DFT results

orthorhombic In₅As₃S₃ in Pmm2 by r2SCAN+rVV10 => formation energy of the most stable exchange antisite pair 2.91 eV
cubic YB₆ (yttrium hexaboride) in Pm-3m by DFT-r2SCAN => magnetization M 0.0 μ_B/atom
cubic VIr₃ in Pm-3m, (111) face by DFT-r2SCAN => electron work function 5.4 eV
monoclinic Cu₂ZnSiTe₂Se₂ in C2, (100) face by DFT-r2SCAN => surface energy per unit area 0.4 J/m2
delta′-Ti2N in I41/amd by DFT-r2SCAN (remark: −2.70 eV on another face) => r²SCAN ΔE_ads(Cl) -2.956 eV
chalcopyrite silver indium telluride by r2SCAN+rVV10 => calculated energy band gap 0.6 eV; vs lab value: band gap 1.04 eV
Ba2CaWO6 in I4/m, (110) surface by DFT-r2SCAN => surface energy per unit area 1.1 J/m2
orthorhombic NbW in Cmmm, (113) face by DFT-r2SCAN => surface energy per unit area 3.2 J/m2
rhombohedral Zr₃₀GaSn₁₈Si₅ in R-3m by DFT-r2SCAN => magnetization M 0.0 μ_B/atom
hcp cobalt, non-spin-polarized by r2SCAN+rVV10 => calculated density 9.92 g/cm³, E_coh 4.47 eV/atom, N(EF) 2.516 per eV per atom; vs lab value: Co (P63/mmc): cohesive energy 439 kJ/mol, or 4.55 eV per atom (enthalpy of atomisation); Co (ε, hexagonal, P63/mmc): density 8.85 g/cm³
SrMnN2 in P21/c by DFT-r2SCAN => calculated density 4.91 g/cm³, formation energy with respect to competing phases 31 meV atom⁻¹, E_coh 4.46 eV/atom
Pd4GeSb in Pnma, (012) surface by DFT-r2SCAN => surface energy per unit area 1.0 J/m2
cubic ordered Cd₀.₇₅Zn₀.₂₅Se in P-43m by G0W0 from r2SCAN => bandgap calculated with G0W0 1.89 eV
MnNi3Ga in Amm2 by DFT-r2SCAN => cell volume per atom 12 Å3/atom
DyIrAl in Pnma, (101) surface by RPBE => O adsorption energy (RPBE) -2.08 eV, C adsorption energy (RPBE) 2.11 eV, RPBE adsorption energy difference E_ads(C) − E_ads(O) 4.196 eV
orthorhombic Ti₄CuN₂ in Cmcm, (130) face by DFT-r2SCAN => surface energy per unit area 1.9 J/m2